PBEsol gives the hafnium lead oxide Hf₅Pb₃O in No. 193 a total magnetic moment per atom of 0.00 μB/atom. r2SCAN gives α-dirhodium trioxide a cell volume per atom of 10.6 Å³/atom. r2SCAN+rVV10 predicts that KCuZnHfSe₄ in No. 40 has a ΔE_f of -1.04 eV/atom. r2SCAN predicts that Sc4N3H in R-3m has a ΔE_f of -1.73 eV/atom. r2SCAN+rVV10 predicts that CsBiCl₂F₂ in No. 63 has a total magnetic moment per atom of 0.00 μB/atom. r2SCAN gives chalcopyrite zinc silicon diphosphide in No. 122 a cell volume per atom of 18.9 Å³/atom. HSE06 gives zinc orthosilicate-II a total magnetic moment per atom of 0.00 μB/atom. r2SCAN+rVV10 gives the In-Sn compound In₄Sn in No. 164 a solar absorptance of a flat surface of 10 %, a plasmonic figure of merit −ε′/ε″ at 633 nm of 2.80, a reflectance at 633 nm of 91 %, a T_vis (daylight, 10 nm thick film) of 13 %, an absolute reflectance anisotropy between polarizations at 633 nm of 2 points and a ⟨ε_2^inter⟩ (λ = 800–2500 nm) of 88.3. r2SCAN predicts that the sodium zinc phosphide NaZn₄P₃ in No. 166 has a conduction-band density of states effective mass of 1.58 m0, an effective electron mass m_n* in the direction of lowest mass of 0.26 m0, an electron effective mass in the heaviest direction of 0.45 m0, an interband spacing to the next-higher band at the electron band edge of 1.15 eV, a valence-band DOS effective mass of 1.09 m0 and a smallest principal effective mass of holes of 0.39 m0. r2SCAN+rVV10 gives antimony selenide iodide in No. 62 an effective electron mass m_n* in the direction of lowest mass of 0.20 m0, an electron effective mass in the heaviest direction of 1.02 m0, a conduction-band density of states effective mass of 1.03 m0, an interband spacing to the next-higher band at the electron band edge of 0.11 eV, a minimum energy separation to the next conduction band for states near the CBM of 0.00 eV and a smallest principal effective mass of holes of 0.92 m0. r2SCAN gives tantalum monophosphide in No. 187 a cell volume per atom of 15.8 Å³/atom. r2SCAN+rVV10 predicts that the magnesium lead oxide Mg₃PbO in No. 221 has a total magnetic moment per atom of 0.00 μB/atom. r2SCAN+rVV10 predicts that Li₂SrNF in No. 63 has a lowest optical phonon frequency of 93 cm⁻¹, a highest optical phonon frequency for q → 0 including the nonanalytic term of 607 cm⁻¹ and a total width of the hyperbolic bands of 336 cm⁻¹. the Hubbard-I limit (on PBEsol, with multiplets scaled to measurement) gives Ho2CuSb4 in P42/nmc a valency of the f-element ion within the Hubbard-I approximation of 3 and an energy to transfer an electron from the valence band to the f shell (Hubbard-I) of 2.4 eV. PBEsol gives the Ba-Mg-Pb-Sn compound BaMg₂PbSn in No. 129 a phonon-limited resistivity along the most conductive direction at 300 K, including spin-orbit coupling of 22.02 μΩ cm, an electrical resistivity anisotropy ratio (max/min) including spin-orbit coupling of 30.59, an electrical resistivity due to phonon scattering at 77 K in the Ziman approximation, with spin-orbit interaction of 7.15 μΩ cm, a phonon-limited temperature coefficient of resistivity α (300 K, SOC included) of 0.343 % per K, a Drude momentum relaxation time at T = 300 K including spin–orbit interaction of 13.1 fs and a ħω_p (PBEsol+SOC) of 3.40 eV. r2SCAN predicts that the titanium tantalum sulfide TiTa₂S₆ in No. 162 has a cell volume per atom of 20.4 Å³/atom.